{"formula": "Li2UBr6", "sg": "C2/m", "xc": "PBEsol", "mean atomic volume [Å³/atom]": 28.8}
{"formula": "Zr3MoAl2N2", "sg": "P3m1", "xc": "r2SCAN+D3(BJ)-ATM", "mean atomic volume [Å³/atom]": 15.4}
{"formula": "beta-barium fluorozirconate", "xc": "vdW-DF-cx", "remark": "doubtful: it relaxed to a cell whose proportions differ from the given one's by over 8%", "mean atomic volume [Å³/atom]": 14.4, "measured": "volume 15.02 Å³/atom (293 K, diffraction)"}
{"formula": "La4AsPTe2", "sg": "Pmm2", "xc": "HSE03", "mean atomic volume [Å³/atom]": 31.2}